Computed values

At the r²SCAN+rVV10 level, an atomically thin sheet of BiSbBr6 (space group R3, rhombohedral) (3 layers) shows an IP of 6.9 eV. At the PBE level, the Rh_Cr defect in AuCr2GaO4 (space group C2/m, monoclinic) (under -1% of biaxial strain in the (001) plane (on the ordered crystal's own axes), 25% Rh) (remark: not the ground state) shows a N(E) within ~0.4 eV of EF of 0.185 states/eV per atom, a spin polarization P close to the Fermi level of 21.58 %, a total spin moment per cell of 8.76 μ_B and a max. atomic spin moment ms of 2.751 μ_B. At the LDA level, a sheet of PdTaNbS6 shows a WF of 5.8 eV. At the MACE-MPA-0 (machine-learned potential) level, a Ni3Te2(001) slab (space group P21/m, monoclinic) (15.2 Å film) shows a surface formation energy of 0.6 J m⁻². At the HSE06@PBE level, GeSe2 (space group Fdd2) shows a calculated largest energy gap near the Fermi level of 2.336 eV and a calculated occupied-unoccupied gap of 2.336 eV. Measurements on GeSe2 (amorphous, glass) find an optical gap of 2.24 eV (approximate). According to r2SCAN, the (001) surface of zabuyelite (Li2CO3) (space group C2/c) (5.6 Å film) has an IP of 6.4 eV. According to PBEsol, a neutral N interstitial in ZrCo2 (space group Fd-3m) (24-atom cell, Co-rich) has a defect formation energy of -0.3 eV. According to PBE+D3(BJ), Hf2Sn2S3Te3Se2 (space group Pm) has a formation energy per atom of -0.7 eV per atom. According to PBEsol, an atomically thin sheet of HfTe2 has a WF of 4.8 eV. At the PBE level, a SnGeSb2Te5(010) slab (space group Cm, monoclinic) (6.1 Å film) shows an electron affinity χ of 3.6 eV. According to r2SCAN, the (11-20) surface of GaAl3O6 (space group R-3) (9.7 Å film) has an IP of 7.7 eV. According to rev-vdW-DF2, an atomically thin sheet of graphite (C) (space group P63/mmc, hexagonal) (1 layer) (remark: doubtful) has a WF of 4.4 eV. When C (graphene, P63/mmc) is measured, the work function is 4.39 eV (monolayer, threshold X-PEEM). According to LDA, a FeSi-type CoSi(001) slab (4.4 Å film) has a WF of 4.8 eV. Measurements on CoSi (P213) find a work function of 4.87 eV (polycrystal). At the PBE level, TaNbAsP (space group Imm2, orthorhombic) shows a cell volume per atom of 17 Å³ per atom. According to PBE+D3, a MgZn3S3Se(010) slab (space group Cm, monoclinic) (3.9 Å film) (remark: doubtful: it includes the strain energy of another functional's geometry) has a surface formation energy of 0.6 J m⁻². At the PBEsol level, hexagonal Ce2O3 shows a max. atomic spin moment ms of 0.888 μ_B.